Within r²SCAN, the (121) surface of MnAu5 in Pmmn is found to have a work function of 4.70 eV. Ca2RhPtP2 in Pmc21 was studied in Ziman's formula (on r2SCAN's electron-phonon coupling, with PBEsol's spin-orbit correction), where its rise of the phonon-limited resistivity with temperature at 300 K equals 0.369 % per K. Ba3TiO5 in I4/mcm was studied in HSE06, where its theoretical least direct gap equals 4.17 eV and its theoretical band gap with spin-orbit coupling equals 4.14 eV. Within r²SCAN, chalcopyrite MgSiP2 in I-42d is found to have a theoretical least direct gap of 1.62 eV. Experiment gives MgSiP2 (I-42d) a band gap of 2.03 eV (chalcopyrite, 298 K, pseudodirect, E perpendicular to c, photoconductivity). Within r2SCAN+U with the gap of HSE06, with independent particles, DyFeO3 in Pm-3m is found to have a film's extinction coefficient k at 248 nm of 0.12 and a film's refractive index n at 248 nm of 3.25. Within r²SCAN, LuGa3 in Pm-3m is found to have a bulk modulus of 77 GPa. Cd3SeS2 in Cmc2_1 was studied in r2SCAN+rVV10, where its theoretical band gap equals 1.43 eV. PdCd2Ga in P6_3/mmc was studied in r²SCAN, where its density equals 9.01 g/cm³, its energy above competing phases equals 2 meV/atom, its cohesive energy equals 2.60 eV/atom and its states at Fermi level equals 0.23 per eV per atom. Within PBEsol, Heusler ScNi2Al (wavelength: 633, thickness: 10) is found to have a mean absorption of a small sphere in water from 400 to 700 nm of 18.4 μm² per μm³, a mean absorption of a small sphere in water from 700 to 1350 nm of 8.8 μm² per μm³ and a mean ε2 of the transitions between bands from 800 to 2500 nm of 29.6. Within r2SCANh, GaSb3O6 in Cmc2_1 is found to have a volume of 16.0 Å³ per atom. Within Boltzmann equation in the hybrid HSE06, Li2CaGeO4 in I-42m is found to have a share of the lattice thermal conductivity that is tunnelling between modes in HSE06 at 300 K of 6.14 %, a ratio of the best direction's lattice thermal conductivity to the worst's at 300 K by the Boltzmann equation in HSE06 of 1.53, a lattice thermal conductivity in its worst direction at 300 K by the Boltzmann equation in HSE06 of 4.70 W/(m K), a mean width of the phonons, as a share of their frequency, in HSE06 at 300 K of 2.3 % and a mean lattice thermal conductivity at 300 K by the Boltzmann equation in HSE06 of 6.36 W/(m K). TiMo(PO4)3 in R-3 was studied in r²SCAN (remark: the magnetic order is undecided), where its net moment equals 0.06 μB per atom. Within phonons at Γ and the response to a field (r2SCAN+rVV10), ZnAlSbTe in Pmn2_1 (temperature: 600, bands: hse06, carriers: holes, doping: 19) is found to have a static permittivity, as AMSET was given it of 11.1 and a polar phonon's effective energy of 29 meV. Sc2Fe2Si2C in C2/m was studied in r²SCAN, where its density equals 4.71 g/cm³, its energy above competing phases equals -11 meV/atom, its cohesive energy equals 5.49 eV/atom and its states at Fermi level equals 0.36 per eV per atom. Ti2TaSb2 in P4/mbm was studied in r²SCAN, where its energy of formation equals -0.23 eV per atom. the Sc5Ga2Sb(110) surface in Cmcm was studied in r2SCAN+rVV10, where its surface energy equals 1.51 J/m². Heusler LiAg2Sn in Fm-3m was studied in PBEsol, where its shear modulus equals 22 GPa and its Young's modulus equals 59 GPa. Within r2SCAN+U+rVV10, alpha-MnMoO4 in C2/m is found to have an energy of formation of -2.02 eV per atom. Experimentally, it has a formation enthalpy of -1190 kJ/mol (298 K, thermochemical tables). orthorhombic NdGaO3 was studied in harmonic phonons in HSE06 (as a correction to r2SCAN's), where its mean phonon frequency by HSE06 equals 328.8 cm⁻¹, its zero-point energy by HSE06 equals 61.1 meV per atom, its lowest phonon among the waves that double the cell (negative if imaginary) by HSE06 equals 70 cm⁻¹ and its highest phonon by HSE06 equals 698 cm⁻¹. Ga2V3O8 in C2/c was studied in r2SCAN+U, where its density equals 4.98 g/cm³ and its energy above competing phases equals 27 meV/atom. Within r²SCAN, chalcopyrite CuGaS2 is found to have an electronic permittivity of 7.42, a lowest optical vibration at Γ of 84 cm⁻¹, a highest vibration at Γ, with the longitudinal shift of 389 cm⁻¹ and a mean frequency of the polar vibrations of 298 cm⁻¹. When CuGaS2 (I-42d) is measured, the electronic permittivity is 6.15 (chalcopyrite). Within r2SCAN+rVV10, ScGaO3 in P6_3cm is found to have a hydrostatic piezoelectric coefficient of 0.8 pC/N, a least principal strain coefficient in a field along the polar axis of -0.7 pC/N, a largest piezoelectric shear coefficient of 2.3 pC/N and a largest coupling of a shear thickness vibration of 0.4 %. Within r²SCAN, Ni3Si4 in R-3m is found to have a theoretical band gap of 0.00 eV. Within r²SCAN, HfGeS in P4/nmm is found to have an energy of formation of -1.18 eV per atom.